Computed values

Task: estimate the an optimally tuned hybrid (PBE-based) result for Ag2CdO4 (I41/a).
Answer: tuned percentage of short-range HF exchange 13.0 % and spread of the Wannier function used for tuning 1.06 Å²

In the lab, MgTe (P63mc) shows a volume of 33.00 Å³/atom (diffraction).
Task: estimate the HSEsol result for NiAs-type magnesium telluride (No. 194).
Answer: volume 25.6 A^3/atom

Task: estimate the r2SCAN result for BiCdS2Br (C2/m).
Answer: high-frequency dielectric constant ε∞ (r2SCAN) 7.39

Q: What does PBE0 give for BaSr₂F₆ (No. 189)?
A: The calculated band gap is 9.40 eV.

Task: estimate the r²SCAN+U result for nickel(III) phosphate (NiPO₄) (No. 63).
Answer: largest atomic magnetic moment 1.76 μB, magnetization 0.49 T, absolute spin polarisation at the Fermi level 32 % and energy change from FM to the most stable non-FM ordering 14.3 meV per magnetic atom

Q: What does HSE06 give for LuAgF4 (P-6)?
A: The calculated band gap is 4.54 eV.

Q: What does r2SCAN give for ZrNi4C2 (P42/mnm)?
A: The magnetic moment is 0.00 μB/atom.

Q: What does r2SCAN give for Mn5PtSn2 (P4/mmm)?
A: The ΔHf is -0.24 eV per atom.